Computed values

Tl2HgTe2 (Pbam) | r2SCANh | mean atomic volume 37 Å^3/atom
MgZnTe2 (Pmn21) | r2SCAN+rVV10 | mean atomic volume 31 Å^3/atom
DyZrN2 (R-3m) | r²SCAN | mean atomic volume 13 Å^3/atom
Ca16PdSi7O32 (Cm) | r²SCAN | mean atomic volume 14 Å^3/atom
Li13Sn5 (P-3m1) | r2SCAN+rVV10 | mean atomic volume 18 Å^3/atom; vs measured: volume 18.20 Å³/atom (diffraction)
cubic In2Ge2O7 | r²SCAN | mean atomic volume 10 Å^3/atom; vs measured: In2Ge2O7 (C2/m): volume 12.54 Å³/atom (diffraction)
RbHfF5 (Cmce) | r²SCAN | mean atomic volume 15 Å^3/atom; vs measured: RbHfF5 (P21/c): volume 14.90 Å³/atom (diffraction)
Cs5P2I2 (Cmce) | r2SCAN+rVV10 | mean atomic volume 44 Å^3/atom